Simulation summary

triclinic ZrZn16Ge15As8P24 in P1 was studied in r2SCANh, where its calculated band gap including spin-orbit coupling equals 1.54 eV, its mass density equals 4.48 g/cm3 and its formation energy with respect to competing phases equals 33 meV/atom. Within optB86b-vdW, 1T-titanium disulphide is found to have an atomic volume of 18.8 A^3/atom. When it is measured, the volume is 19.14 Å³/atom (diffraction). Within r²SCAN, monoclinic GdMnTeO6 in C2/c is found to have an atomic volume of 12.7 A^3/atom. CsCl-type AuZn was studied in the RPA on formation and cohesion (on r2SCAN's orbitals), where its formation energy from exact exchange plus RPA correlation (EXX+RPA) equals -0.25 eV atom⁻¹ and its atomisation energy per atom within the random phase approximation (RPA) equals 2.45 eV atom⁻¹. As measured, it has a formation enthalpy of -46.1 kJ/mol (298 K).